DFT results

## monoclinic Ti4V2PdAu in Pm
PET-OMAD-S (machine-learned potential) results
volume: 15.0 Å³/atom

## tetragonal Li2AuSn2 in I4_1/amd
DFT (PBEsol) results
volume: 20.4 Å³/atom

## tetragonal CoNi2Cu in P4/mmm
DFT (PBEsol) results
volume: 10.6 Å³/atom

## tetragonal CrNi2Rh in P4/mmm
DFT (PBEsol) results
volume: 11.5 Å³/atom

## RbAuS2 in P4/mbm
hybrid DFT (HSE06) results
volume: 27.4 Å³/atom

## RbLiRhF6 in P312
r2SCAN+rVV10 results
volume: 15.8 Å³/atom

## GaNbO4 in C2/m
hybrid DFT (HSE06) results
volume: 12.4 Å³/atom
experiment: GaNbO4 (C2): volume = 12.59 Å³/atom (diffraction)

## tetragonal PdPb2 in I4/mcm
MACE-MPA-0 (machine-learned potential) results
volume: 24.3 Å³/atom
experiment: volume = 22.95 Å³/atom (diffraction)

## Hf4ZrFe5 in P4/mmm
MACE-MPA-0 (machine-learned potential) results
volume: 15.5 Å³/atom

## tetragonal Hf4Bi7Sb in I-42m
HSE12s+SOC results
volume: 26.4 Å³/atom

## monoclinic ordered Cd0.5Hg0.5Se in Cm
DFT (r2SCAN) results
volume: 29.2 Å³/atom

## monoclinic Au6Ag2Zn3 in C2/m
DFT (PBEsol) results
volume: 16.2 Å³/atom